DFT results

HSE predicts that ordered In0.5Ga0.25Al0.25P (P3m1, No. 156) (remark: without LO-TO splitting) has a maximum zone-center phonon frequency (no LO-TO splitting) of 443 cm^-1. N12 predicts that Ba2IrZnN (P4/mmm) (+1% uniaxial strain along [110]) (remark: without LO-TO splitting) has a maximum zone-center phonon frequency (no LO-TO splitting) of 855 cm^-1. WC predicts that ordered Sr0.5Ca0.5Si2 (P-3m1, No. 164) has a calculated energy gap of 0.0 eV. GGA-PBEsol predicts that NaScBi2O6 (R3, No. 146) (-1.5% biaxial strain in the (0001) plane) has a min. optical phonon freq. at Γ (imag. as negative) of 112.2 cm^-1. In experiments on BaTiO3 (P4mm), the band gap is 3.2 eV (undoped). HISS+SOC gives tetragonal BaTiO3 (-2.4% biaxial strain in the (110) plane) a calculated energy gap of 4.0 eV. EAM (force field) predicts that MoWPt8 (P4/m) has a cell volume per atom of 15 Å3/atom. r²SCAN gives SnSi2C (R3m, No. 160) a highest Gamma-point phonon wavenumber of the calculated cell of 723.0 cm^-1. HSE gives MnZn3Te4 (P-42m, No. 111) (+0.8% biaxial strain in the (110) plane) a net spin moment of 0.0 μB per atom. r²SCAN gives Ca2Mg3Pd2 (C2/m, No. 12) (-1% biaxial strain in the (001) plane) a min. optical phonon freq. at Γ (imag. as negative) of 76.32 cm^-1. HSE06+BSE predicts that GaPO2S2 (P1) has a binding energy of the lowest Q = 0 exciton of 1.050 eV, a lowest bright exciton energy of 3.683 eV and a 589 nm refractive index with excitonic contributions included of 2.084. LDA predicts that In2Al5P3As4 (R3m) (-1.5% uniaxial strain along [0001]) has an E_strain of 2.084 meV/atom and a uniaxial stress (tension positive) of -1.954 GPa. HSE predicts that rock-salt ZrC (Fm-3m, No. 225) has a N(E) within ~0.2 eV of EF of 0.105 states/eV per atom. GGA-PBEsol predicts that Ti4C2AsSe (P-6m2, No. 187) has a formation energy per atom of -1.1 eV atom⁻¹. HSE predicts that YAg4In (F-43m, No. 216) has a calculated energy gap of 0.0 eV. PET-MAD-S 1.6+D3(BJ) (machine-learned potential) gives InGa2Al3Sb6 (P3m1) a cell volume per atom of 30 Å3/atom. HSE predicts that CaMgSeS (Amm2) (-3.6% uniaxial strain along [010]) has a length of lattice vector a of 5.674 Å, a lattice constant b of 4.023 Å, a lattice constant c of 16.45 Å, a crystal density of 3.103 g/cm^3, a mean nearest-neighbour (NN) spacing of 2.575 Å and a d_min(Ca–first shell) of 2.730 Å. GAM predicts that HfPt2Au (P4/mmm, No. 123) has a calculated energy gap of 0.0 eV. r2SCAN+SOC predicts that Ca2FeN2 (C2/m, No. 12) (remark: not the ground state) has a net spin moment of 0.4 μB per atom. GGA-PBEsol predicts that Rb2PoI6 (I4/m) has a formation energy per atom of -1.0 eV atom⁻¹. Experiment gives SrCl2 (Fm-3m) a band gap of 7.5 eV. HSE03 gives cubic SrCl2 a calculated min. direct gap of 6.568 eV. GGA-PBEsol predicts that K2LiIrBr6 (P-3m1) has a min. optical phonon freq. at Γ (imag. as negative) of -27.00 cm^-1, a direction-averaged optical dielectric constant of 3.562, an orientationally averaged refractive index in the long-wavelength limit of 1.887 and an optical anisotropy Δn (ne − no) of -0.032. CHGNet 0.3.0 (machine-learned potential) gives VGa (Cmcm) (+1.5% biaxial strain in the (001) plane) a min. optical phonon freq. at Γ (imag. as negative) of 38.86 cm^-1. MACE-MPA-0 (machine-learned potential) predicts that Ca2NbO4 (I4/mmm, No. 139) has a formation energy per atom of -2.9 eV atom⁻¹. As measured, unstrained Ge (Fd-3m) has a volume of 22.63 Å³/atom (298 K, diffraction). optB88-vdW gives hexagonal-diamond Ge (P63/mmc, No. 194) (+2.4% biaxial strain in the (11-20) plane) a cell volume per atom of 25 Å3/atom. HSE predicts that MgLa3N (Pm-3m, No. 221) has a modulus of rigidity (Hill average) of 36.28 GPa, an aggregate Young's modulus Y (VRH) of 90.04 GPa, an elastic modulus C11 of 107.9 GPa, an elastic modulus C12 of 32.95 GPa, an elastic modulus C44 of 35.50 GPa and a Poisson's ratio (Hill) of 0.241. BLYP gives MnSiO3 (R-3) a largest local spin magnetic moment μ_spin of 4.431 μB. GGA-PBEsol predicts that MnReIr10 (C2/m, No. 12) (remark: doubtful: it relaxed to a cell whose proportions differ from the given one's by over 8%) has a N(E) within ~0.4 eV of EF of 0.838 states/eV per atom, a spin polarization near the Fermi level of 12.85 %, a highest Gamma-point phonon wavenumber of the calculated cell of 230.9 cm^-1, a largest local spin magnetic moment μ_spin of 2.371 μB and a mixing enthalpy with respect to Cmmm MnIr5 and Cmmm ReIr5 of -2.594 meV/atom. GGA-PBEsol gives ordered In0.5Al0.5P0.5As0.5 (P3m1, No. 156) (+4.5% shear strain between [1-100] and [0001]) (remark: doubtful) a static relative permittivity of 13. r²SCAN predicts that ordered ZrTiGe0.5Si0.5 (P4mm, No. 99) has a N(E) within ~0.2 eV of EF of 0.827 states/eV per atom. MS1 gives ordered Hg0.75Zn0.25S (P-43m, No. 215) a cell volume per atom of 25 Å3/atom. r²SCAN gives RbCdSbBr6 (P312) a cell volume per atom of 38 Å3/atom. r2SCAN+D4 gives Al6N4PAs (P3m1, No. 156) (on the lattice of Ga6N4PAs) a N(E) within ~0.4 eV of EF of 0.062 states/eV per atom.